PBE run on orthorhombic VOF2 (Fdd2) finished: maximum magnetic moment on an individual atom = 0.70 Bohr magnetons, saturation magnetisation μ_0M_s = 0.17 T, energy by which FM order is favored over the best competing order = 3 meV per magnetic atom
r²SCAN+rVV10 run on trigonal Pb2S (P-3m1) finished: volume per atom = 27 Å^3/atom
r²SCAN+rVV10 run on orthorhombic MgIn2Po4 (Imma) finished: net magnetization = 0.0 Bohr magnetons per atom
r²SCAN+U run on orthorhombic Cr2VO6 (Pna21) finished: formation energy ΔE_cp relative to the most competing phases = 29 meV atom⁻¹
PBE run on ellisite (Tl3AsS3) (R3m) finished: ΔH_f = -0.3 eV/atom
r²SCAN+rVV10 run on monoclinic Ga(SO4)F (Cm) finished: K_0 = 53 GPa
r²SCAN run on rhombohedral PbPtF6 (R-3m) finished: net magnetization = 0.0 Bohr magnetons per atom
PBE run on cubic U4As3 (I-43d) finished: volume per atom = 22 Å^3/atom
r²SCAN+U run on monoclinic LiAg3Mn2O6 (C2/m) finished: maximum magnetic moment on an individual atom = 2.69 Bohr magnetons, saturation magnetisation μ_0M_s = 0.00 T, energy by which FM order is favored over the best competing order = -4 meV per magnetic atom
PBE run on monoclinic MgS2O7 (C2) finished: ΔH_f = -1.6 eV/atom
r²SCAN run on monoclinic K2Ag2F9 (Cm) finished: ΔH_f = -1.7 eV/atom
r²SCAN, harmonic run on cubic K2NaAlF6 (Fm-3m) finished: lowest zone-centre optical mode frequency calculated with r2SCAN (negative if imaginary) = 64 1/cm, largest vibrational wavenumber at the Brillouin-zone centre (r2SCAN, LO shift omitted) = 590 1/cm, lowest wavenumber of the cell-doubling phonons calculated with r2SCAN (negative if imaginary) = 68 1/cm, r2SCAN most negative phonon frequency (0 if no imaginary modes) = 0 1/cm, maximum phonon wavenumber at the r2SCAN level = 666 1/cm, first moment of the normalized r2SCAN phonon density of states = 271 1/cm [experiment: highest zone-centre phonon = 590 cm⁻¹ (infrared band)]
HSE06 run on monoclinic K5InSn3 (P21/m) finished: calculated electronic band gap = 0.7 eV
PBEsol run on orthorhombic PaTaO5 (Pma2) finished: ΔH_f = -3.3 eV/atom
r²SCAN+rVV10 run on monoclinic RbKGe2Cl6 (P21) finished: volume per atom = 28 Å^3/atom
r²SCAN run on Rb3MnFeSe4 (Cmm2) finished: net magnetization = 0.0 Bohr magnetons per atom
HSE06 run on monoclinic SrP3 (C2/m) finished: ΔH_f = -0.7 eV/atom
PBE run on orthorhombic K3CrS4 (Fmm2) finished: ρ_calc = 2.16 g/cm³, formation energy ΔE_cp relative to the most competing phases = -13 meV atom⁻¹, cohesive energy = 3.33 eV/atom, density of states at the Fermi level = 0.67 per eV per atom
r²SCAN run on rock-salt SnSe (Fm-3m) finished: net magnetization = 0.0 Bohr magnetons per atom
r²SCANh run on monoclinic Li3ZnAlS4 (Pc) finished: calculated E_g^dir = 4.89 eV, ρ_calc = 2.42 g/cm³, formation energy ΔE_cp relative to the most competing phases = 48 meV atom⁻¹
r²SCAN run on monoclinic Li4ZrS4 (C2/m) (remark: the crystal is unstable) finished: exothermicity of the O2 uptake reaction = 5.72 eV per molecule
r²SCAN run on CsTlHfF6 (P3m1) finished: ρ_calc = 6.30 g/cm³, formation energy ΔE_cp relative to the most competing phases = 12 meV atom⁻¹, cohesive energy = 5.04 eV/atom
r²SCAN run on Zr2RuCu (Fm-3m) finished: net magnetization = 0.0 Bohr magnetons per atom
r²SCAN run on cubic GdB2 (Fd-3m) finished: volume per atom = 12 Å^3/atom
r²SCAN run on orthorhombic GdB2C (Pmma) finished: ρ_calc = 6.90 g/cm³, formation energy ΔE_cp relative to the most competing phases = 59 meV atom⁻¹, cohesive energy = 6.51 eV/atom, density of states at the Fermi level = 0.26 per eV per atom
r²SCAN run on LaAu2Sn (P63/mmc) finished: ρ_calc = 11.19 g/cm³, formation energy ΔE_cp relative to the most competing phases = 0 meV atom⁻¹, cohesive energy = 4.29 eV/atom, density of states at the Fermi level = 0.51 per eV per atom
PBE run on monoclinic Ag2MgHfO4 (C2/m) finished: ΔH_f = -2.0 eV/atom
r²SCAN with spin-orbit coupling in second variation run on tetragonal Tl2AgFeF6 (P4/m) finished: r2SCAN orbital moment on the atom with the largest magnetic moment = 0.010 Bohr magnetons
r²SCAN run on tetragonal MnCoAl2 (I4/mmm) finished: ΔH_f = -0.4 eV/atom
r²SCAN run on trigonal FeGeOsO6 (P312) finished: anisotropy field μ0H_A (self-consistent r2SCAN) = 208.9 T, magnetic hardness parameter κ (self-consistent r2SCAN) = 20.36, upper bound on (BH)_max from self-consistent r2SCAN = 13 kJ/m³, r²SCAN-calculated μ_0M_s = 0.25 T
r²SCAN run on monoclinic BaCuB2O5 (C2) finished: modulus of elasticity in shear = 26 GPa, E-modulus = 69 GPa
r²SCAN+U+rVV10 run on monoclinic Mn3F8 (C2/m) finished: net magnetization = 0.0 Bohr magnetons per atom